DFT results

With PBE, we obtain for Al3C3In in P-6m2 (under uniaxial strain of +1.5% in the [1-100] direction, other dimensions fixed) a DOS within ~0.2 eV of EF of 0.269 states/eV per atom, an E_strain of 1.950 meV atom⁻¹ and a uniaxial stress (tension positive) of 3.152 GPa.
Calculations on Ti2WMoSi4 in Pmm2 (-1.5% biaxial strain in the (001) plane) with PBEsol yield a DOS within ~0.2 eV of EF of 0.440 states/eV per atom, an E_strain of 6.052 meV atom⁻¹ and a ⟨σ∥⟩ (tension positive) of -4.288 GPa.
Calculations on Ba4Zr3SnO12 in P4/mmm (-1% biaxial strain in the (001) plane) with rigid-ion Morse (force field) yield an E_strain of 3.724 meV atom⁻¹ and a ⟨σ∥⟩ (tension positive) of -4.188 GPa.
With PBEsol, we obtain for GeHfSiTi in Pm (under biaxial strain of -3% in the (001) plane) (remark: doubtful) an E_strain of 23.96 meV atom⁻¹.
Calculations on Mg2O6SnTi in Pmm2 with SevenNet-l3i5+D3(BJ) (machine-learned potential) yield a cell volume per atom of 13.2 Å^3/atom.
Calculations on YTaO4 in P-4m2 with PBE yield a cell volume per atom of 11.6 Å^3/atom. Measurements on YTaO4 (P2/c) find a volume of 12.25 Å³/atom (diffraction).
Calculations on ordered ZnS0.875Se0.125 in P3m1 with LDA yield a cell volume per atom of 18.8 Å^3/atom.
Calculations on IrO8Ru3 in C2/m (under biaxial strain of +1.5% in the (001) plane) with r2SCAN yield a lattice constant a of 9.106 Å, a unit cell dimension b of 6.361 Å, a lattice parameter c of 4.386 Å, a theoretical density of 8.149 g/cm^3, a ⟨dNN⟩ of 1.945 Å and a smallest first-neighbour distance of ruthenium of 1.938 Å.
Calculations on C2Lu6SnZn in P4/mmm with PET-MAD-S 1.6 (machine-learned potential) yield a Hill shear modulus of 69.66 GPa, an isotropic Young's modulus in the Voigt–Reuss–Hill (VRH) scheme of 168.7 GPa, a c11 of 199.4 GPa, a c12 of 46.74 GPa, a c13 of 44.87 GPa and a c33 of 203.5 GPa.
With PBE+U, we obtain for CrHgO2 in Pnma a cell volume per atom of 14.4 Å^3/atom.
With LDA, we obtain for elemental tin (Sn) in Pm-3m (under 0.5 GPa) a cell volume per atom of 27.4 Å^3/atom. Experimentally, Sn (I41/amd) at ambient pressure has a volume of 27.05 Å³/atom (diffraction).
With PBE, we obtain for AgGe2Y2 in P4/mbm (under biaxial strain of +2% in the (100) plane) a cell volume per atom of 22.4 Å^3/atom.
With RPBE, we obtain for HfN2Nb in P-6m2 (remark: doubtful: it includes the strain energy of another functional's geometry) an E_f of -1.18 eV atom⁻¹.
With PBEsol, we obtain for elemental ruthenium (Ru) (under biaxial strain of +0.75% in the (0001) plane) a cell volume per atom of 13.4 Å^3/atom. Experiment gives unstrained Ru (P63/mmc) a volume of 13.57 Å³/atom (diffraction).
Calculations on Mo2S3Se in P21/m (+1% uniaxial strain along [010]) with PBE+D3(BJ) yield a directional harmonic mean hole mass ⟨1/mh*⟩⁻¹ of 0.775 m_0, an E_strain of 1.010 meV atom⁻¹ and a uniaxial stress (tension positive) of 1.962 GPa.
With SevenNet-0+D3(BJ) (machine-learned potential), we obtain for CdF12Pt2Zn in P-1 a cell volume per atom of 13.3 Å^3/atom.
With AM05+U, we obtain for lithium chromite (LiCrO2) in C2/m a magnetic moment per atom of 0.00 μ_B/atom.
Calculations on CuGeO2 in P4/nmm (at 7.5 GPa) with PBEsol+U yield a theoretical band gap of 0.00 eV.
Calculations on ordered CrP0.5Sb0.5 in P-6m2 with r2SCAN+rVV10 (remark: not the ground state) yield a magnetic moment per atom of 1.50 μ_B/atom.
Calculations on tetragonal potassium chlorostannate with HSE06 yield a theoretical band gap of 3.99 eV.
Calculations on ordered ZnS0.5Se0.5 in P3m1 with r2SCAN yield a directional harmonic mean hole mass ⟨1/mh*⟩⁻¹ of 0.378 m_0.
Calculations on SeTe2Zn3 in P-3m1 with PET-OMAD-S (machine-learned potential) yield a c44 of 36.02 GPa, a VRH Poisson's ratio of 0.315, a longitudinal wave velocity of the polycrystalline aggregate of 3.832 km/s, a S-wave velocity of the polycrystalline material of 1.993 km/s and a Debye temperature ΘD from the average sound velocity of 239.9 K.
Calculations on wurtzite aluminium antimonide in P6_3mc with PBE yield a Hill shear modulus of 28.49 GPa, an isotropic Young's modulus in the Voigt–Reuss–Hill (VRH) scheme of 71.64 GPa, a c11 of 90.65 GPa, a c12 of 32.06 GPa and a c13 of 22.79 GPa. When AlSb (F-43m) is measured, the Young's modulus is 83 GPa (polycrystal, 298 K). When AlSb (zincblende, F-43m) is measured, the shear modulus is 31.1 GPa (isotropic polycrystal average).
With r2SCAN0, we obtain for TiO2 in P3221 a theoretical band gap of 6.11 eV. When TiO2 (anatase, I41/amd) is measured, the band gap is 3.3 eV (approximate value).
With PBE, we obtain for Ni3Pt in Pm-3m (on the lattice of Ni3Fe) a c44 of 177.3 GPa and a largest atomic spin magnetic moment of 0.658 Bohr magnetons.
Calculations on beta-trisilicon tetranitride ((0001) plane strained biaxially by +2.4%, remaining dimensions unchanged) with MACE-MPA-0+D3(BJ) (machine-learned potential) (remark: without LO-TO splitting) yield a maximum zone-center phonon frequency (no LO-TO splitting) of 927 cm^-1. Experiment gives unstrained Si3N4 (beta, P63/m) a highest zone-centre phonon of 1045 cm⁻¹ (ceramic, 300 K, micro-Raman).
With SevenNet-0 (machine-learned potential), we obtain for MoCoCu2 in Amm2 (+3% uniaxial strain along [100]) a cell volume per atom of 12.8 Å^3/atom.
With PBE, we obtain for CaGeO6Sn2 in P4/mmm (remark: doubtful) a directional harmonic mean hole mass ⟨1/mh*⟩⁻¹ of 1.203 m_0.
With MS2, we obtain for Pt3Se5Te in P3m1 (remark: doubtful: the average over energy may be far from the value at the Fermi level itself, and can even change the other way) a DOS within ~0.2 eV of EF of 0.238 states/eV per atom.
Calculations on palladium (Pd) with PBE yield a cell volume per atom of 15.4 Å^3/atom. Experimentally, it has a volume of 14.75 Å³/atom (diffraction).
With r2SCAN, we obtain for Tl2MnC2O6 in R-3 a magnetic moment per atom of 0.00 μ_B/atom.
With PBE, we obtain for MnSe in Cmc21 (+2% uniaxial strain along [010]) a magnetic moment per atom of 0.00 μ_B/atom.